DFT results

[r2SCAN] SnNiV (F4̄3m): largest atomic magnetic moment = 1.80 μ_B, magnetization = 0.00 T, magnitude of the spin polarisation of the Fermi-level density of states = 0.0 %, lowest energy among non-FM spin configurations, referenced to FM = -92.4 meV per magnetic atom
[r2SCAN+rVV10] VTlCl₃ (P6₃/mmc): largest atomic magnetic moment = 2.35 μ_B, magnetization = 0.00 T, lowest energy among non-FM spin configurations, referenced to FM = -172 meV per magnetic atom
[r2SCAN+U] FeMn₂O₆ (P4̄2₁m): largest atomic magnetic moment = 3.46 μ_B, magnetization = 0.55 T, lowest energy among non-FM spin configurations, referenced to FM = -29 meV per magnetic atom
[r2SCAN] Cr₂LiO₄ (P2/m): largest atomic magnetic moment = 2.17 μ_B, magnetization = 0.94 T, magnitude of the spin polarisation of the Fermi-level density of states = 100 %, lowest energy among non-FM spin configurations, referenced to FM = 10 meV per magnetic atom
[r2SCAN+rVV10] MoCu₃Cl₆ (P31m): largest atomic magnetic moment = 1.67 μ_B, magnetization = 0.00 T, lowest energy among non-FM spin configurations, referenced to FM = -109 meV per magnetic atom
[r2SCAN+U] ScFeNa₂O₄ (P2/m): largest atomic magnetic moment = 4.02 μ_B, magnetization = 0.00 T, lowest energy among non-FM spin configurations, referenced to FM = -5 meV per magnetic atom
[r2SCAN+U] CoMn2MoO6 (R3): largest atomic magnetic moment = 4.13 μ_B, magnetization = 0.00 T, lowest energy among non-FM spin configurations, referenced to FM = -21.8 meV per magnetic atom
[r2SCAN] Fe₄TiP₂ (P4₂/mnm): largest atomic magnetic moment = 2.39 μ_B, magnetization = 1.24 T, magnitude of the spin polarisation of the Fermi-level density of states = 28 %, lowest energy among non-FM spin configurations, referenced to FM = 62 meV per magnetic atom
[r2SCAN] Co₅Li₄O₁₀ (C2/m) (remark: the magnetic order is undecided): largest atomic magnetic moment = 0.33 μ_B, magnetization = 0.07 T, magnitude of the spin polarisation of the Fermi-level density of states = 98 %, lowest energy among non-FM spin configurations, referenced to FM = 1 meV per magnetic atom
[r2SCAN+U] V₈BaO₂₀ (P2): largest atomic magnetic moment = 0.62 μ_B, magnetization = 0.00 T, lowest energy among non-FM spin configurations, referenced to FM = -9 meV per magnetic atom
[r2SCAN+rVV10] FeTl₂Se₂ (C2/m): largest atomic magnetic moment = 3.28 μ_B, magnetization = 0.00 T, lowest energy among non-FM spin configurations, referenced to FM = -19 meV per magnetic atom
[r2SCAN] SrTcO3 (Pm-3m): largest atomic magnetic moment = 1.46 μ_B, magnetization = 0.00 T, lowest energy among non-FM spin configurations, referenced to FM = -439.7 meV per magnetic atom; vs lab value: SrTcO3 (Pnma): ordered moment = 2.13 μB (for Tc, at a low temperature)
[r2SCAN+U] orthorhombic FeCeO₃: largest atomic magnetic moment = 3.57 μ_B, magnetization = 0.00 T, lowest energy among non-FM spin configurations, referenced to FM = -50 meV per magnetic atom
[r2SCAN+U] NiCuF₅ (P1̄): largest atomic magnetic moment = 1.64 μ_B, magnetization = 0.00 T, lowest energy among non-FM spin configurations, referenced to FM = -91 meV per magnetic atom
[r2SCAN] Pt₂La (P6/mmm) (remark: the magnetic order is undecided): largest atomic magnetic moment = 0.14 μ_B, magnetization = 0.05 T, magnitude of the spin polarisation of the Fermi-level density of states = 18 %, lowest energy among non-FM spin configurations, referenced to FM = 2 meV per magnetic atom
[r2SCAN] TcUC₂ (Pnma): largest atomic magnetic moment = 0.92 μ_B, magnetization = 0.26 T, magnitude of the spin polarisation of the Fermi-level density of states = 62 %, lowest energy among non-FM spin configurations, referenced to FM = 10 meV per magnetic atom
[r2SCAN+U] TcNiO₃ (P1̄): largest atomic magnetic moment = 1.64 μ_B, magnetization = 0.00 T, lowest energy among non-FM spin configurations, referenced to FM = -108 meV per magnetic atom
[r2SCAN] OsScBa₂O₆ (I4/mmm): largest atomic magnetic moment = 1.21 μ_B, magnetization = 0.00 T, lowest energy among non-FM spin configurations, referenced to FM = -158 meV per magnetic atom
[r2SCAN] Fe₄MnCrAs₂ (Amm2): largest atomic magnetic moment = 3.77 μ_B, magnetization = 0.00 T, magnitude of the spin polarisation of the Fermi-level density of states = 0.0 %, lowest energy among non-FM spin configurations, referenced to FM = -69.4 meV per magnetic atom
[r2SCAN+rVV10] Cr₂Mn₃S₆ (P3̄m1) (remark: the magnetic order is undecided): largest atomic magnetic moment = 4.27 μ_B, magnetization = 0.67 T, lowest energy among non-FM spin configurations, referenced to FM = -50 meV per magnetic atom
[r2SCAN+U] MnPbF₆ (R3̄): largest atomic magnetic moment = 4.14 μ_B, magnetization = 0.00 T, lowest energy among non-FM spin configurations, referenced to FM = -31 meV per magnetic atom
[r2SCAN+rVV10] TcCl₃ (technetium trichloride) (P6̄2m): largest atomic magnetic moment = 0.94 μ_B, magnetization = 0.00 T
[r2SCAN+U] Fe₄BaNaO₈ (P3̄1m): largest atomic magnetic moment = 3.68 μ_B, magnetization = 0.05 T, magnitude of the spin polarisation of the Fermi-level density of states = 8 %, lowest energy among non-FM spin configurations, referenced to FM = -192 meV per magnetic atom
[HSE06] FeKCs₂F₆ (Fm3̄m): largest atomic magnetic moment = 4.13 μ_B, magnetization = 0.31 T, lowest energy among non-FM spin configurations, referenced to FM = 0.0 meV per magnetic atom